Computed values

According to revPBE, TaSi₇C₈ in #160 (remark: doubtful: it includes the strain energy of another functional's geometry) has a formation energy of -0.12 eV per atom.
At the DFT (PBEsol) level, SnHfPb₂O₆ in #25 shows a mean electron effective mass of 0.33 electron masses.
At the SevenNet-l3i5 (machine-learned potential) level, defect chalcopyrite In₂CdTe₄ ([001] axis strained uniaxially by +1.6%) shows an energy relative to the unstrained cell of 0.545 meV/atom and a uniaxial stress, positive in tension of 0.293 GPa.
As measured, unstrained ZnO (P63mc) has a highest zone-centre phonon of 551.7 cm⁻¹ (single crystal, 10 K, inelastic neutron scattering). According to RPBE, ZnO in #216 (-2% (111) biaxial strain) (remark: without LO-TO splitting) has a highest zone-center phonon frequency of 361 cm⁻¹.
In the lab, GaP (F-43m) shows a transverse speed of sound of 3.75 km/s. In the lab, GaP (zincblende, F-43m) shows a Debye temperature of 468 K. According to MACE-MPA-0 (machine-learned potential), hexagonal GaP has a transverse speed of sound in a polycrystal of 3.252 km/s and an elastic Debye temperature of 391.0 K.
At the PBEsol+D3 level, a two-dimensional (2D) nanosheet of AgBP₂S₆ (both in-plane lattice constants changed by -1.5%) (remark: doubtful: it relaxed to a cell whose proportions differ from the given one's by over 8%) shows an electron affinity of 4.13 eV.
At the PBE+U level, Fe₂Te₃O₉ in #176 shows a formation energy of -1.55 eV per atom.
At the DFT (PBEsol) level, Al₂GaAs₃ in #156 ([11̄00] axis strained uniaxially by -0.8%) shows a mean transverse strain of 0.202 %.
According to PET-OMat-S (machine-learned potential), NbTaCN in #174 (uniaxial strain ∥ [0001]: +2%, transverse dimensions constant) has an energy relative to the unstrained cell of 8.339 meV/atom and a uniaxial stress, positive in tension of 11.05 GPa.
At the r2SCAN+D3(BJ) level, AlGa₂Sb₃ in #119 shows a mean electron effective mass of 0.07 electron masses.
At the PBE+U level, FeCu₂Cs₃F₉ in #123 shows a lattice constant a of 4.098 Å and a lattice constant c of 15.46 Å.
According to SevenNet-0 (machine-learned potential), a two-dimensional (2D) nanosheet of VYS₆ (both in-plane lattice constants changed by +4.8%) has an energy relative to the unstrained cell of 15.66 meV/atom and a mean in-plane stress, positive in tension of 1.624 N/m.